First-principles data

DFT (PBEsol) gives TiSi$_{2}$O$_{6}$ [C2] a volume of 14.7 Å3/atom.
r2SCAN meta-GGA predicts that B1 zinc oxide has a volume of 9.7 Å3/atom. Experiment gives ZnO (P63mc) a volume of 11.90 Å³/atom (293 K, diffraction).
DFT (PBEsol) gives CdMg$_{3}$S$_{3}$Se [R3m] a volume of 23.9 Å3/atom.
PET-MAD-S 1.6 (machine-learned potential) gives fcc lithium a volume of 21.0 Å3/atom. Experimentally, it has a volume of 21.35 Å³/atom (diffraction).
PET-MAD-S 1.6 (machine-learned potential) predicts that rubidium bromide [Pm$\bar{3}$m] has a volume of 35.4 Å3/atom. In experiments on RbBr (Fm-3m), the volume is 40.65 Å³/atom (diffraction).
PET-OMat-S (machine-learned potential) predicts that R-phase bismuth ferrite (remark: not the ground state) has a volume of 12.9 Å3/atom. When it is measured, the volume is 12.48 Å³/atom (diffraction).
DFT (PBE) gives CuAu-I-type GaAs$_{0.5}$Sb$_{0.5}$ a volume of 26.8 Å3/atom.
DFT-LDA gives ScGaAl$_{2}$O$_{6}$ [R3] a volume of 9.3 Å3/atom.